DFT results

formula	space group	system	theory	calculated band gap Eg [eV]	measured
InAl4PAs4	Cm	(010) surface, 8.1 Å film	r2SCAN	1.58	-
AlB2-type CrB2	P6/mmm, #191	(10-11) surface, 9.6 Å thick film	PBEsol	0.00	bulk CrB2 (P6/mmm): band gap = 0 eV (a metal, no gap)
PdNiCu2	R-3m	(11-20) surface, 6.5 Å film	PBEsol	0.00	-
Sn3Si2	Imm2, #44	-	r2SCAN	0.00	-
RhPt2Cu5	I4/mmm, #139	-	HSE06	0.00	-
GeTe2	C2/c, #15	(001) surface, 14.4 Å thick film	HSE06	1.10	GeTe2 (phase not stated): optical gap = 0.84 eV (film, annealed at 60 °C, partly crystallised, Tauc plot)
K2PdF3Br	Amm2, #38	(010) surface, 9.9 Å thick film	GAM	1.10	-
Sr3Fe2PbO9	P-3m1, #164	-	HSE06	0.00	-